With PBEsol, we obtain for CdHg4Te5 [#44] (remark: without LO-TO splitting) a highest-frequency Γ mode without LO–TO splitting of 147 cm-1. As measured, Hg0.8Cd0.2Te (alloy, F-43m) has a highest zone-centre phonon of 154.2 cm⁻¹ (film, 30 K, far-infrared reflectivity). Calculations on Cd2PbSe3 [#119] with PBEsol (remark: without LO-TO splitting) yield a highest-frequency Γ mode without LO–TO splitting of 178 cm-1. With PET-OMAD-S (machine-learned potential), we obtain for MgHgSe2 [#160] (remark: without LO-TO splitting) a highest-frequency Γ mode without LO–TO splitting of 266 cm-1. With MACE-MPA-0 (machine-learned potential), we obtain for Zn2AsBr [R3m] (remark: without LO-TO splitting) a highest-frequency Γ mode without LO–TO splitting of 231 cm-1.